Calculated properties

## Ta2NbN3 (P-62m), under uniaxial strain of +2% in the [0001] direction
GGA-PBEsol results
density of states within about 0.4 eV of the Fermi level: 0.115 states/eV per atom
energy relative to the unstrained cell: 8.169 meV/atom
uniaxial stress, positive in tension: 11.54 GPa

## ZrSiC2 (P6_3mc)
GLLB-SC results
electron effective mass: 0.53 m_e

## ZnAl (R-3m), lattice parameters set to CdAl values
optB88-vdW results
density of states within about 0.2 eV of the Fermi level: 0.424 states/eV per atom
mean Fermi velocity: 12.49 10⁵ m/s

## Nb2CGe (R-3m)
LAK results
remark: doubtful: it includes the strain energy of another functional's geometry
formation energy: -0.42 eV/atom

## Tl2AuCuO2 (C2/m)
r²SCAN results
bulk modulus: 22 GPa

## delta-Al3Pd2 (P-3m1)
MACE-MPA-0 (machine-learned potential) results
formation energy: -0.75 eV/atom

## AgGaSn2O6 (R3)
SevenNet-0 (machine-learned potential) results
bulk modulus: 139 GPa

## BiCoO3 (R3c), -2% biaxial strain in the (0001) plane
GGA-PBEsol results
energy relative to the unstrained cell: 9.707 meV/atom
mean in-plane stress, positive in tension: -6.908 GPa

## cubic PbHfO3
GGA-PBEsol results
bulk modulus: 181 GPa
experiment: PbHfO3 (orthorhombic perovskite, Pbam): bulk modulus 142 GPa

## Pd3NiSi8 (Cmmm)
LDA results
density of states within about 0.4 eV of the Fermi level: 0.318 states/eV per atom

## Sn2HF (P-4m2), under an applied pressure of 6 GPa
GGA-PBE results
volume: 17.0 Å³/atom

## FeCo2Ni (P2/m)
SCAN results
density of states within about 0.2 eV of the Fermi level: 0.695 states/eV per atom
mean Fermi velocity: 3.662 10⁵ m/s
spin polarisation near the Fermi level: -61.24 %
largest spin moment on one atom: 2.839 μB

## α-NaVO3 (C2/c), under biaxial strain of +0.5% in the (100) plane
GGA-PBEsol results
calculated band gap: 3.20 eV
experiment: unstrained NaVO3 (C2/c): band gap 3.1 eV (powder, 295 K, diffuse reflectance)

## rutile MgF2 (P4_2/mnm)
PBE+D3 results
volume: 11.4 Å³/atom
experiment: volume 10.87 Å³/atom (diffraction)

## Sn3PtS7Se (R3m), -0.5% uniaxial strain along [0001]
GGA-PBEsol results
calculated band gap: 0.68 eV

## ordered HgSe0.25Te0.75 (P-4m2)
Stillinger-Weber (force field) results
volume: 32.3 Å³/atom

## HgSn2 (Fm-3m)
MACE-MPA-0 (machine-learned potential) results
volume: 29.8 Å³/atom

## Dy4NiAs (P4/mcc)
GGA-PBE results
lattice constant a: 6.832 Å
lattice constant c: 6.387 Å

## Zr2Ni2ZnGe (Amm2), +2% strain along [010], no Poisson relaxation
GGA-PBE results
density of states within about 0.4 eV of the Fermi level: 0.984 states/eV per atom
spin polarisation near the Fermi level: 8.69 %
largest spin moment on one atom: 0.351 μB
energy relative to the unstrained cell: 3.962 meV/atom
uniaxial stress, positive in tension: 4.122 GPa

## CuNbP2 (R-3m)
GGA-PBEsol results
volume: 14.6 Å³/atom

## Zr4Cu4HgGe (Cmmm), under biaxial strain of -1% in the (010) plane
GGA-PBEsol results
volume: 16.5 Å³/atom

## Al3P2As (P3m1), lattice parameters set to Ga3P2As values
GFN1-xTB (tight binding) results
elastic constant C44: 28.25 GPa

## AlPbO2 (P6_3/mmc)
MACE-MPA-0 (machine-learned potential) results
formation energy: -1.48 eV/atom

## Mn7FeNi8 (Fmmm)
revPBE results
density of states within about 0.4 eV of the Fermi level: 0.787 states/eV per atom
spin polarisation near the Fermi level: -52.16 %
largest spin moment on one atom: 3.541 μB

## ordered PdGe0.5Si0.5 (P2_1), under biaxial strain of -1.6% in the (001) plane
PET-OMAD-S (machine-learned potential) results
remark: doubtful: it relaxed to a cell whose proportions differ from the given one's by over 8%
energy relative to the unstrained cell: 3.297 meV/atom
mean in-plane stress, positive in tension: -1.942 GPa

## GePb3C3Sn (Pm), under biaxial strain of +2% in the (100) plane
LAK results
density of states within about 0.2 eV of the Fermi level: 0.155 states/eV per atom

## HfNb (Pm-3m)
GGA-PBE results
density of states within about 0.2 eV of the Fermi level: 1.981 states/eV per atom
mean Fermi velocity: 4.122 10⁵ m/s
energy relative to the CuPt type structure: -86.15 meV/atom

## Nd2NiO4 (I4/mmm), under an applied pressure of 6 GPa
GGA-PBE results
remark: not the ground state
lattice constant a: 3.737 Å
lattice constant c: 12.34 Å
density: 7.923 g/cm³
mean distance to the nearest neighbour: 2.076 Å
shortest distance from Nd to its first shell of neighbours: 2.266 Å
longest distance from Nd to its first shell of neighbours: 2.688 Å
experiment: Nd2NiO4 (K2MgF4 type, I4/mmm) at ambient pressure: a = 3.81, c = 12.31 Å

## marcasite-type RuAs2, +3% equibiaxial strain in (001), other strain components zero
SevenNet-l3i5+D3(BJ) (machine-learned potential) results
lowest optical phonon at the zone centre (negative if imaginary): 87.95 cm⁻¹

## Co3Ag (Pmmm), under biaxial strain of +1.5% in the (001) plane
r²SCAN results
calculated band gap: 0.00 eV

## ordered PbS0.5Se0.5 (P4/nmm), under uniaxial strain of -1.6% in the [001] direction
GGA-PBEsol results
uniaxial stress, positive in tension: -2.541 GPa

## ZrTiNbN3 (P3m1)
MACE-MPA-0 (machine-learned potential) results
shear modulus (Hill average): 114.9 GPa
Young's modulus (Hill average): 301.8 GPa
elastic constant C11: 411.6 GPa
elastic constant C12: 180.2 GPa
elastic constant C13: 215.8 GPa
elastic constant C33: 371.7 GPa